We ran DFT-LDA on a freestanding sheet of MoSeTe (R3m, No. 160) (number of layers: 3) and found that its computed bandgap is 0.2 eV.

We ran GGA-PBE on ordered W0.5Mo0.5Sb (P-6m2, No. 187) and found that its lowest zone-centre optic mode frequency (negative when imaginary) is 137.8 cm^-1.

When the (100) surface of MnP-type CrP (10.7 Å thick film) is calculated with GGA-PBE (remark: doubtful), the density of states within about 0.2 eV of the Fermi energy is 0.844 states/eV per atom, the spin polarisation of the electronic states near the Fermi level is -10.25 % and the largest single-site spin moment (m_max) is 1.593 Bohr magnetons.

When the (010) surface of BFeNi (Ima2, No. 46) (5.0 Å thick film) is calculated with r²SCAN (remark: doubtful: it includes the strain energy of another functional's geometry), the E_surf is 2.9 J m-2.

When neutral interstitial O in ordered In1.5Al0.5O3 (R3, No. 146) (40-site supercell, all Δμ = 0 relative to the elemental phases) is calculated with DFT-LDA (remark: doubtful: it includes the strain energy of another functional's geometry), the ΔEf is 1.1 eV.

When the (100) surface of ordered AlP0.5As0.5 (P-4m2, No. 115) (13.9 Å thick film) is calculated with GGA-PBE, the average nearest-neighbour interatomic distance is 2.406 Å, the slab thickness between the outermost nuclei is 12.52 Å and the separation of the closest pair of atoms is 2.345 Å.

We ran DFT-LDA on a neutral vacant O site (site 4 of 4) in monoclinic LaO4Ta (24-site supercell, all Δμ = 0 relative to the elemental phases) (remark: doubtful: it includes the strain energy of another functional's geometry) and found that its ΔEf is 6.9 eV.

We ran PBE+D4 on the (001) surface of KF (Fm-3m) (16.0 Å film) (remark: doubtful: it includes the strain energy of another functional's geometry) and found that its E_surf is 0.2 J m-2.

We ran GGA-PBEsol on the (11-20) surface of InAl4Sb5 (R3m) (8.8 Å film) and found that its E_vac − E_CBM is 4.2 eV.

When Nb substituting for Zr in ZrO2 (P42/nmc) (1 in 8) is calculated with r²SCAN, the total spin magnetic moment of the cell is 1 Bohr magnetons and the largest single-site spin moment (m_max) is 0.465 Bohr magnetons.

We ran LAK on a neutral Al antisite on the Cu site in 2H-AlCuO2 (P63/mmc, No. 194) (32-site supercell, all Δμ = 0 relative to the elemental phases) (remark: doubtful: it includes the strain energy of another functional's geometry) and found that its ΔEf is 0.3 eV.

We ran GGA-PBE on the (100) surface of ordered Si0.5Ge0.5 (Iba2, No. 45) (10.2 Å thick hydrogen-passivated film) and found that its VBM depth below vacuum is 4.2 eV.

We ran GGA-PBE on Se substituting for Te in Fe2TeO6 (P42/mnm) (1 in 4) (remark: not the ground state) and found that its density of states within about 0.4 eV of the Fermi energy is 0.479 states/eV per atom, its spin polarisation of the electronic states near the Fermi level is -37.30 %, its total spin magnetic moment of the cell is 28.18 Bohr magnetons and its largest single-site spin moment (m_max) is 3.521 Bohr magnetons.

When a freestanding sheet of 2H-Te2W (number of layers: 4) is calculated with PBE+SOC, the computed bandgap is 0.7 eV. In experiments on Te2W (Pmn21), the band gap is 0.07 eV (nanostructure, 1 layer, micro-focus laser ARPES at 30-40 K).

When the (100) surface of rutile GeO2 (P42/mnm) (11.2 Å film) is calculated with revPBE, the VBM depth below vacuum is 8.2 eV.

We ran PET-MAD-S 1.6 (machine-learned potential) on the (11-20) surface of KS2Y (R-3m, No. 166) (8.1 Å thick film) and found that its E_surf is 0.8 J m-2.

When ordered NiS0.5Se0.5 (P-6m2, No. 187) is calculated with GGA-PBEsol, the formation energy from the elements is -0.3 eV atom⁻¹.

We ran r²SCAN on NbRu4Sc2Si4Ta (Pm, No. 6) and found that its volumetric mass density is 7.990 g/cc, its average nearest-neighbour interatomic distance is 2.524 Å, its cell length a is 6.312 Å, its lattice parameter b is 4.010 Å, its unit-cell parameter c is 7.230 Å and its conventional unit-cell parameter β is 90.03 °.

When a neutral interstitial Cu atom in cubic InN (supercell size: 32 atoms, chemical potential limit: In-rich) is calculated with GGA-PBEsol (remark: doubtful), the ΔEf is 2.3 eV.

We ran GGA-PBE on Cd incorporated on the Al sublattice (site 1 of 2) in Al2NbO8Ta (Cm, No. 8) (on 1 of 6 sublattice sites) (remark: doubtful: it includes the strain energy of another functional's geometry) and found that its ΔE_sub is 7.5 eV.

We ran r²SCAN on a neutral vacant Te site (site 1 of 2) in GaIn2Te3 (Immm, No. 71) (30-site supercell, all Δμ = 0 relative to the elemental phases) and found that its ΔEf is 1.8 eV.

We ran PBE0@PBE on Cd substituting for Ga in a sheet of GaS (1 in 18) (remark: doubtful) and found that its VBM depth below vacuum is 7.0 eV.

When InKTe2 (I4/mcm, No. 140) is calculated with r²SCAN, the computed bandgap is 1.4 eV.

When the (010) surface of IrO4W (Cmmm, No. 65) (13.5 Å thick film) is calculated with WC, the computed bandgap is 0.0 eV.